DFT results

DFT (r2SCAN) run on TiNi3Li2 (#123), keeping the TiNi3Zn2 lattice finished: calculated bandgap energy = 0.00 eV
hybrid DFT (HSE06) run on HfPd2 (#191) finished: calculated bandgap energy = 0.00 eV
DFT (r2SCAN) run on ordered Hg0.4Cd0.6S0.8Se0.2 (#160), (0001) biaxial strain, ε = +3% finished: calculated bandgap energy = 0.29 eV
GW (G₀W₀@r²SCAN) run on ordered Na0.5Li0.5NbO2 (#164), m/n superlattice, m = 1, n = 1 finished: calculated bandgap energy = 2.40 eV
hybrid DFT (HSE06) run on B5N4P (#82) finished: calculated bandgap energy = 4.27 eV
DFT (PBEsol) run on Ba2ScTaO6 (#139), keeping the Ba2YTaO6 lattice finished: calculated bandgap energy = 2.94 eV; vs measured: unstrained Ba2ScTaO6 (Fm-3m): band gap 4.66 eV (powder, diffuse reflectance)
PBEsol+DMFT run on FeRh2In (R-3m), +2% biaxial strain in the (0001) plane, other dimensions held (remark: not the ground state) finished: calculated bandgap energy = 0.00 eV
hybrid DFT (HSE06) run on CdO (#225) finished: calculated bandgap energy = 0.86 eV; vs measured: optical gap 2.5 eV (direct)
hybrid DFT (HSE06) run on Pd2P (#225), keeping the Cu2P lattice finished: calculated bandgap energy = 0.00 eV
hybrid DFT (HSE06) run on ZnPd2Si2 (#12) finished: calculated bandgap energy = 0.00 eV
hybrid DFT (HSE06) run on δ-AuSn, (0001) biaxial strain, ε = -1.2% finished: calculated bandgap energy = 0.00 eV; vs measured: unstrained AuSn (B8_1, P63/mmc): band gap 0 eV (a metal, no gap)
TASK run on Sc2NbZn (#123), (100) biaxial strain, ε = -1.2% finished: calculated bandgap energy = 0.00 eV